{"formula": "lanthanum oxide (LaO)", "sg": "R3m", "xc": "GGA-PBE", "volume [Å³ per atom]": 23}
{"formula": "scandium indium aluminum nitride (Sc2InAl3N6)", "sg": "C2/m", "xc": "GGA-PBE", "lattice constant a [Å]": 9.773, "lattice constant b [Å]": 4.382, "lattice constant c [Å]": 6.191, "density [g/cm³]": 4.876, "mean distance to the nearest neighbour [Å]": 2.145, "β of the conventional cell [°]": 108.2}
{"formula": "LaKO2", "sg": "P63/mmc", "case": "at 0.5 GPa", "xc": "HSE06@PBE", "calculated band gap [eV]": 2.6}
{"formula": "Cu2FeSSe2", "sg": "P3m1", "case": "+2% [11-20] uniaxial strain", "xc": "HSE", "calculated band gap [eV]": 0.0}
{"formula": "lead zirconium titanium oxide (Pb2ZrTiO6)", "sg": "R3m", "xc": "r²SCAN", "remark": "doubtful: the cell is unstable against strain in DFT", "elastic constant C44 [GPa]": 16.46, "Poisson's ratio (Hill average)": 0.384, "longitudinal speed of sound in a polycrystal [km/s]": 4.675, "transverse speed of sound in a polycrystal [km/s]": 2.031, "elastic Debye temperature [K]": 286.7}
{"formula": "strontium tin sulfide (Sr2SnS4)", "sg": "Ama2", "case": "(010)-plane biaxial strain: -1.2%", "xc": "mBJ", "remark": "doubtful", "hole mass (harmonic mean over directions) [m_e]": 1.540}
{"formula": "cubic ScN", "xc": "GGA-PBEsol", "volume [Å³ per atom]": 11, "expt.": "volume = 11.46 Å³/atom (diffraction)"}
{"formula": "Co2NiSi6", "sg": "Immm", "xc": "GGA-PBE", "formation energy [eV per atom]": -0.5}
{"formula": "lanthanum zinc indium carbide (La6ZnInC2)", "sg": "P4/mmm", "case": "with the lattice vectors of La6CdInC2", "xc": "AM05", "density of states within about 0.2 eV of the Fermi level [states/eV per atom]": 1.019}
{"formula": "Sn2HfGeP4", "sg": "Cm", "xc": "GGA-PBE", "mean electron effective mass [electron masses]": 0.53}
{"formula": "B2NP", "sg": "P-3m1", "case": "at 1 gigapascals", "xc": "LDA", "calculated band gap [eV]": 0.0}
{"formula": "wurtzite CdSe", "xc": "GGA-PBE", "formation energy [eV per atom]": -0.6, "expt.": "formation enthalpy = -136.6 kJ/mol (α, 298.15 K, emf)"}
{"formula": "K2CdF2Cl2", "sg": "I4/mmm", "xc": "GGA-PBEsol", "volume [Å³ per atom]": 25}
{"formula": "ordered In0.5Al1.5O3", "sg": "Cm", "case": "with the lattice vectors of InGa3O6", "xc": "vdW-DF2", "hole mass (harmonic mean over directions) [m_e]": 0.977}
{"formula": "indium gallium aluminum arsenide (In3Ga3Al2As8)", "sg": "P3m1", "case": "(0001)-plane biaxial strain: -2.4%", "xc": "GGA-PBE", "strain normal to the (0001) plane [%]": 1.121}
{"formula": "yttrium hafnium titanium oxide (Y2HfTiO7)", "sg": "Cm", "xc": "GGA-PBEsol", "hole mass (harmonic mean over directions) [m_e]": 1.546}